First-principles data

AgSbTe2 in R-3m, neutral Li interstitial, 28-atom cell, from the pure elements by MACE-MPA-0 (machine-learned potential) => energy of formation -0.79 eV
GeSi4C in P3m1, (11-20) surface, 5.4 Å film by PET-OMAD-S (machine-learned potential) => surface energy per unit area 0.88 J m-2
(110) metallic lithium surface in Im-3m, no. 229, 9.7 Å thick layer by SevenNet-0 (machine-learned potential) => surface energy per unit area 0.27 J m-2
HfZrTi2N4 in Pmmm, neutral Hf vacancy, 32-atom cell, from the pure elements by PET-MAD-S 1.6 (machine-learned potential) => energy of formation 3.38 eV
zirconium disulphide, V_S^0 defect in a sheet, periodic cell with 36 atoms by PBEsol (remark: doubtful) => net magnetic moment of the simulation cell (spin only) 0.379 μB, maximum atom-resolved spin moment 0.029 μB
(11-20) Cr2NCl surface in P3m1, no. 156, 6.3 Å thick layer by PBE => work function 4.60 eV
(11-20) MgHgSe2 surface in R3m, no. 160, 4.3 Å thick layer by PBEsol => conduction band minimum below the vacuum level 3.91 eV
(11-20) Ga3P2As surface in P3m1, no. 156, 5.8 Å thick layer by PET-MAD-S 1.6 (machine-learned potential) => surface energy per unit area 0.84 J m-2
RhCuAl6 in P4/mmm, Sn substituting for Al (next to 9 Al and 4 Rh), 1 in 24 by PBE (remark: doubtful) => N(E) within ~0.4 eV of E_F 0.414 states/eV per atom
(110) indium monophosphide surface, 8.4 Å thick layer by PET-OMAD-S (machine-learned potential) => surface energy per unit area 0.69 J m-2 [observed: surface energy 0.86 J/m² ((110) face, fracture surface energy)]
scheelite-type NaO4I in I41/a, (001) surface, 14.7 Å film by PBE => E_vac − E_VBM 8.20 eV
BaWO4 in I41/amd, (110) surface, 11.3 Å film by r2SCAN => calculated electronic band gap 4.68 eV
Hf3S3Te2Se, sheet by PBE => average two-dimensional elastic modulus E_2D 64.56 N/m
ScAl2N3 in P-3m1, no. 164 by SevenNet-l3i5 (machine-learned potential) => atomic volume 11.2 Å^3/atom
WTi3Si3Ge in Pm, no. 6 by r2SCAN => heat of formation -0.34 eV atom⁻¹
AuAg3Cu8Sn4 in Cm, no. 8, Au_Ag^0 defect (next to 2 Ag, 1 Au, 5 Cu and 4 Sn), periodic cell with 32 atoms by r2SCAN => average outward displacement of the defect's nearest neighbors 0.010 angstrom, largest host-atom relaxation distance 0.118 angstrom
Be2YNbSi2 in P-3m1, no. 164, Si_Nb^0 defect, biaxial ε_∥ = +2%, (0001) plane in the ordered lattice's basis, cell size 24 atoms, μ_i at pure-element values by PET-OMat-S (machine-learned potential) => energy of formation 3.45 eV
(110) theta-aluminium oxide surface, 8.6 Å thick layer by PBE+D3(BJ) (remark: doubtful: it includes the strain energy of another functional's geometry) => surface energy per unit area 2.20 J m-2 [observed: Al2O3 (phase not stated): mean surface energy 0.905 J/m² (face)]
Ga4Te3SSe2 in P1, no. 1 by MACE-MPA-0 (machine-learned potential) => shear sound speed (polycrystalline) 1.885 km s⁻¹, Debye temperature (elastic) 201.6 K
(11-20) NiZnSn2 surface in P-3m1, no. 164, 4.2 Å thick layer by PBEsol => calculated electronic band gap 0.00 eV
Ca3MgTe8 in R-3, no. 148 by r2SCAN => ρ_calc 4.682 g/cm3, avg. NN distance r_NN 2.892 angstrom, lattice constant a 10.64 angstrom, c-axis length 12.63 angstrom, average distance from Mg to its 6 nearest neighbors 2.978 angstrom, average distance from Ca to its 6 nearest neighbors 3.193 angstrom
silver(I) nitrite in Imm2, no. 44 by rev-vdW-DF2 => calculated largest energy gap near the Fermi level 1.158 eV, calculated gap between the highest occupied and lowest unoccupied levels 1.158 eV
ScGa3Al4N8 in R-3m, no. 166 by PET-OMat-S (machine-learned potential) => heat of formation -0.85 eV atom⁻¹
Mg6Se2STe3 in P-62m, no. 189 by HSE06+D3(BJ) (remark: doubtful: it includes the strain energy of another functional's geometry) => alloy formation enthalpy from the P-6m2 parent compounds Mg2STe and Mg2SeTe -0.305 meV per atom
InGaPAs in P3m1, no. 156, Se_As defect (next to 1 Ga and 3 In), 1 out of 8 by LDA => calculated gap between the highest occupied and lowest unoccupied levels 0.000 eV
CaMg4Hf in P-6m2, neutral Hf vacancy, 36-atom cell by PBE => N(E) within ~0.4 eV of E_F 0.916 states/eV per atom
(11-20) w-boron nitride surface, 7.6 Å thick layer by PBE => E_vac − E_VBM 6.62 eV
InGa2AlAs4 in P-4m2, no. 115, V_As^0 defect (next to 2 Ga and 2 In), periodic cell with 64 atoms by r2SCAN => average outward displacement of the defect's nearest neighbors -0.207 angstrom, largest host-atom relaxation distance 0.560 angstrom
half-Heusler MgCuSb, Zn_Cu defect, 1 out of 8 by revPBE => N(E) within ~0.4 eV of E_F 0.160 states/eV per atom
rock-salt zirconium(III) nitride in Fm-3m, no. 225 by AM05 => N(E) within ~0.4 eV of E_F 0.313 states/eV per atom
trigonal tellurium in P3121, no. 152 by PBE+D3(BJ) => atomic volume 32.7 Å^3/atom [observed: volume 33.99 Å³/atom (diffraction)]
HgMgS2 in P3m1 by PBE => lattice constant a 4.149 angstrom, c-axis length 6.709 angstrom